Volume: calculated and measured

C6H9Br2IN2 (P-1). Calculations give 12.67 Å³/atom with r2SCAN+rVV10. Experiment gives 13.57 Å³/atom (293 K, diffraction).

Rb4Ge(P2S6)2 (C2/c). Calculations give 30.09 Å³/atom with PBE0, 27.35 Å³/atom with GGA-PBEsol, 27.38 Å³/atom with r2SCAN+D4, 30.72 Å³/atom with GGA-PBE, 28.5 Å³/atom with r²SCAN, 28.41 Å³/atom with r2SCAN0, 27.92 Å³/atom with LAK and 24.7 Å³/atom with LDA. Measurements give 27.35 Å³/atom (293 K, diffraction).

Rb2Bi(IO3)5 (Aem2). Calculations give 17.5 Å³/atom with r²SCAN and 17.43 Å³/atom with r2SCANh. Experiment gives 17.37 Å³/atom (298 K, diffraction).

C12H4N4S3 (Pna21). Calculations give 12.2 Å³/atom with r2SCAN+D3(BJ). Experiment gives 12.41 Å³/atom (173 K, diffraction).

Li5SbO5 (C2/m). Calculations give 9.614 Å³/atom with LDA, 9.63 Å³/atom with PBE0, 9.63 Å³/atom with HSE, 10.03 Å³/atom with GGA-PBE, 9.66 Å³/atom with r²SCAN, 10.13 Å³/atom with MACE-MPA-0 (machine-learned potential), 9.733 Å³/atom with GGA-PBEsol and 9.414 Å³/atom with PET-OMAD-S+D3(BJ) (machine-learned potential). Measurements give 9.64 Å³/atom (diffraction).

NaYbS2 (R-3m). Calculations give 22 Å³/atom with PBE0, 21.26 Å³/atom with GGA-PBEsol, 22.03 Å³/atom with HSE, 21.6 Å³/atom with r2SCAN+rVV10, 21.41 Å³/atom with HSEsol, 20.67 Å³/atom with HSE06+D3, 22.11 Å³/atom with GGA-PBE and 21.86 Å³/atom with r²SCAN. Experiment gives 22.07 Å³/atom (diffraction).

Er2Ge2O7 (P41212). Calculations give 12.76 Å³/atom with r²SCAN. In the lab it is 12.88 Å³/atom (diffraction).

PbAsO2Cl (P212121). Calculations give 20.03 Å³/atom with r²SCAN. In the lab it is 19.56 Å³/atom (diffraction).

PuNi4 (C2/m). Calculations give 13.55 Å³/atom with r²SCAN. Measurements give 13.89 Å³/atom (diffraction).

Be2C (Fm-3m). Calculations give 6.72 Å³/atom with rev-vdW-DF2, 6.771 Å³/atom with GGA-PBE, 6.675 Å³/atom with GGA-PBEsol, 6.606 Å³/atom with PBE+D3(BJ), 6.69 Å³/atom with r2SCANh, 6.654 Å³/atom with HSE, 6.48 Å³/atom with LDA and 6.78 Å³/atom with PET-OMat (a learned potential that was trained on PBE), at its own relaxed structure and not DFT's. Measurements give 6.77 Å³/atom (diffraction).

K2TeCl6 (Fm-3m). Calculations give 28.98 Å³/atom with r²SCAN, 28.72 Å³/atom with GGA-PBEsol, 25.74 Å³/atom with LDA, 29.33 Å³/atom with revPBE+D3, 31.05 Å³/atom with GGA-PBE, 31.42 Å³/atom with MACE-MPA-0 (machine-learned potential), 26.59 Å³/atom with PET-OMAD-S+D3(BJ) (machine-learned potential) and 31.09 Å³/atom with PET-OMat-S (machine-learned potential). Experiment gives 28.96 Å³/atom (diffraction).

beta-Co2P2O7. Calculations give 10.61 Å³/atom with SCAN+rVV10, 10.61 Å³/atom with GGA-PBEsol, 11.25 Å³/atom with MACE-MPA-0 (machine-learned potential), 10.89 Å³/atom with HSE, 10.78 Å³/atom with r²SCAN, 11.08 Å³/atom with PET-OMat-S (machine-learned potential), 10.93 Å³/atom with optB88-vdW+U and 11.1 Å³/atom with CHGNet 0.3.0 (machine-learned potential). Experiment gives 11.36 Å³/atom (298 K, diffraction).